With r²SCAN, we obtain for CaCu (space group P21/m) (no spin) a volume of 25 Å³/atom.
Measurements on Mn3GeC (I4/mcm) find a volume of 11.68 Å³/atom (diffraction). With r²SCAN, we obtain for Mn3GeC (space group Cmcm) a volume of 12 Å³/atom.
With r²SCAN, we obtain for Mo1 O6 Tl2 (space group #61) a volume of 13 Å³/atom.
Calculations on C2 Mn4 Mo1 (space group #63) with r²SCAN yield a volume of 12 Å³/atom.
Calculations on As2 V1 (space group #12) with r2SCAN+rVV10 yield a volume of 16 Å³/atom.
With r²SCAN, we obtain for Al1 Nb3 O6 (space group #1) a volume of 12 Å³/atom.
Calculations on B1 Be7 P3 (space group #160) with r²SCAN yield a volume of 11 Å³/atom.
With r²SCAN, we obtain for Al4 Fe1 Os2 Ru3 (space group #123) a volume of 13 Å³/atom.